Calculated properties

In experiments on Ag2In2GeSe6 (Cc), a = 12.692, b = 7.492, c = 12.644 Å (on the paper's own axes).
Q: What does optB88-vdW give for Ag2In2GeSe6 (space group Cc, #9)?
A: The lattice constant a is 12.902 Å, the cell length b is 7.613 Å, the unit cell dimension c is 12.840 Å and the interaxial angle β is 109.87 degrees.

Experiment gives Ru2Ge3 (P-4c2) a = 5.709 Å (tetragonal Ru2Si3 type, x-ray diffraction).
Q: What does OFR2 give for Ru2Ge3 (space group P-4c2, #116)?
A: The lattice constant a is 5.716 Å and the unit cell dimension c is 9.247 Å.

In the lab, IrGe (Pnma) shows a = 5.605, b = 3.484, c = 6.296 Å (orthorhombic MnP-type, Pnma setting, single crystal X-ray diffraction, on the paper's own axes).
Q: What does r²SCAN give for IrGe (space group Pnma, #62)?
A: The lattice constant a is 5.565 Å, the cell length b is 3.583 Å and the unit cell dimension c is 6.280 Å.

When Li2Pt3B (P4332) is measured, a = 6.755 Å.
Q: What does LAK give for Li2Pt3B (space group P4332, #212)?
A: The lattice constant a is 6.867 Å.